Calculated properties

Task: estimate the r2SCAN meta-GGA result for a GaTi2SbO8(11-1) slab (P2/c, no. 13).
Answer: surface energy σ 1.29 J/m²

Task: estimate the r2SCAN meta-GGA result for ScGeO2(BO3) (P21/c).
Answer: theoretical density 4.47 g/cm^3, E_hull (compound itself excluded from the hull) 27 meV per atom and cohesive energy 6.24 eV/atom

Task: estimate the r2SCAN+rVV10 result for FeRh3Bi12 (R-3).
Answer: shear modulus G 38 GPa and E-modulus 96 GPa

Q: What does r2SCAN meta-GGA give for WBeB (P-6m2)?
A: The average volume per atom is 9.2 Å^3/atom.

Task: estimate the r2SCAN+rVV10 result for ordered RuSe0.5S1.5 (R-3, no. 148).
Answer: theoretical density 6.73 g/cm^3, E_hull (compound itself excluded from the hull) 45 meV per atom and cohesive energy 4.87 eV/atom

Q: What does r2SCAN meta-GGA give for Y3AlN4 (Pca21, no. 29)?
A: The theoretical density is 5.25 g/cm^3, the E_hull (compound itself excluded from the hull) is 91 meV per atom and the cohesive energy is 6.17 eV/atom.

Task: estimate the HSE06 hybrid DFT result for ordered In0.2Al0.8N (P21, no. 4).
Answer: calculated band gap 4.21 eV
Measurements on In0.2Al0.8N (alloy, P63mc) find a band gap of 4.24 eV (film, along c, 300 K, spectroscopic ellipsometry).

Task: estimate the r2SCAN+rVV10 result for Pd2S (P41212).
Answer: theoretical density 8.58 g/cm^3, E_hull (compound itself excluded from the hull) 123 meV per atom, cohesive energy 4.21 eV/atom and DOS at EF 0.23 per eV per atom

Task: estimate the r2SCAN meta-GGA result for NbN2 (P-3m1, no. 164).
Answer: E_f -0.63 eV/atom

Task: estimate the constrained RPA (on r2SCAN's bands without spin) result for Li2RuNbO6 (R-3, no. 148).
Answer: on-site exchange interaction J of the frontier d bands in the constrained random-phase approximation 0.26 eV, cRPA U/W ratio of the frontier d bands 1.52 and U_cRPA (frontier d bands) 2.9 eV

Task: estimate the r2SCAN meta-GGA result for KRuO3 (R-3, no. 148).
Answer: calculated band gap 0.90 eV

Q: What does PBEsol+DMFT at 600 K with a fixed double counting, paramagnetic give for Ti3Co8ZnSi4 (Pm-3m, no. 221) (double counting: fixed, bands: pbesol, kelvin: 600)?
A: The DMFT-calculated electronic gap of the paramagnet is 0.0 eV, the correlation-induced mass enhancement calculated with DMFT is 1.77, the coefficient of the T-linear electronic heat capacity per formula unit in DMFT is 104.4 mJ/(mol K²), the largest screened local moment along one axis from paramagnetic DMFT is 0.41 μ_B and the maximum instantaneous local moment along a single axis (DMFT) is 1.58 μ_B.

Q: What does r2SCAN meta-GGA give for Li6Ti4Te9 (P-3m1, no. 164)?
A: The theoretical density is 4.67 g/cm^3, the E_hull (compound itself excluded from the hull) is 92 meV per atom and the cohesive energy is 3.49 eV/atom.

Task: estimate the r2SCAN meta-GGA result for MnCoAl2 (R-3m).
Answer: theoretical density 5.27 g/cm^3, E_hull (compound itself excluded from the hull) 268 meV per atom, cohesive energy 3.95 eV/atom and DOS at EF 0.47 per eV per atom

Q: What does r2SCAN, quasi-harmonic to first order give for HfTi4As3 (Pnma, no. 62)?
A: The r²SCAN orientation-averaged coefficient of linear thermal expansion at 300 K is 9.9 ×10⁻⁶ K⁻¹, the average linear thermal expansion coefficient from 300 to 1000 K calculated with r2SCAN is 10.5 ×10⁻⁶ K⁻¹, the average Grüneisen parameter at 300 K (r2SCAN) is 1.78, the constant-volume thermal pressure coefficient at 300 K from the r2SCAN functional is 4.20 MPa/K, the αa (300 K, r2SCAN) is 17.5 ×10⁻⁶ K⁻¹ and the linear thermal expansion coefficient along the b axis at 300 K (r2SCAN) is 5.4 ×10⁻⁶ K⁻¹.

Task: estimate the r2SCAN meta-GGA result for Sr9La6Al6Tc4O35 (Immm).
Answer: shear modulus G 96 GPa and E-modulus 242 GPa